DFT results

Li6CoO4 (P42/nmc) by PBEsol+U => hole effective mass (harmonic mean over directions) 2.870 m_0, highest spin moment of any atom 2.591 Bohr magnetons
4H-Ag (P63/mmc), +4.5% shear strain between [0001] and [11-20] by r²SCAN => ⟨vF⟩ 13.76 10⁵ m/s, strain energy per atom 2.155 meV/atom, τ_shear 0.944 GPa
tetragonal Pb3O4, +2% uniaxial strain along [100], other dimensions held by GGA-PBEsol => ⟨dNN⟩ 2.193 Å, d_min(O–first shell) 2.156 Å, longest O–neighbour distance in the first coordination sphere 2.349 Å
rock-salt HfN (Fm-3m), -3% uniaxial strain along [001] by RPBE (remark: without LO-TO splitting) => maximum zone-center phonon frequency (no LO-TO splitting) 546 1/cm
HfSi5N8 (R-3m) by GFN1-xTB (tight binding) (remark: doubtful) => electron band mass 2.84 m_0
Sr2GaTaO6 (P4/mcc) by GGA-PBEsol => formation enthalpy -2.84 eV/atom
Mn3O2F4 (Pmn21) by RPBE (remark: doubtful: it includes the strain energy of another functional's geometry) => formation enthalpy -2.18 eV/atom
Pb2ZrTiO6 (P4mm), -3% biaxial strain in the (001) plane by PET-OMat-S (machine-learned potential) => average volume per atom 14.7 Å3/atom
CoZrN2Cl (F222) by GGA-PBEsol => magnetic moment per atom 0.00 μ_B/atom
MnS2 (Pnma), -0.8% biaxial strain in the (001) plane by GGA-PBEsol => average volume per atom 15.5 Å3/atom [lab value: unstrained MnS2 (Pa-3): volume 18.76 Å³/atom (diffraction)]
Pb2NbRuO6 (P4/mmm), -0.75% biaxial strain in the (001) plane by MACE-MPA-0 (machine-learned potential) => strain energy per atom 1.248 meV/atom, average in-plane stress (tensile positive) -1.997 GPa
Mg2Zn3Se2Te3 (R3m) by r²SCAN => formation enthalpy -0.87 eV/atom